DFT results

K<sub>4</sub>Ge(P<sub>2</sub>S<sub>6</sub>)<sub>2</sub> (space group C2/c); r2SCAN meta-GGA; theoretical E<sub>gap</sub>: 2.50 eV; vs experimental value: K4Ge(P2S6)2 (monoclinic): band gap 3.0 eV (single crystal)
CdI2-type CoBr<sub>2</sub>; revPBE+D3 (remark: D3 may have made this false); theoretical E<sub>gap</sub>: 0.42 eV; vs experimental value: CoBr2 (P-3m1): band gap 3.0 eV (film, 1 layer, scanning tunnelling spectroscopy)
KAg<sub>2</sub>PS<sub>4</sub> (space group I-42m), on the r2SCAN structure; HSE06 hybrid DFT; theoretical E<sub>gap</sub>: 2.28 eV; vs experimental value: band gap 2.92 eV (powder, optical absorption edge)
lead oxide (Pb<sub>2</sub>O<sub>3</sub>) (space group P2<sub>1</sub>/c); r2SCANh; theoretical E<sub>gap</sub>: 2.04 eV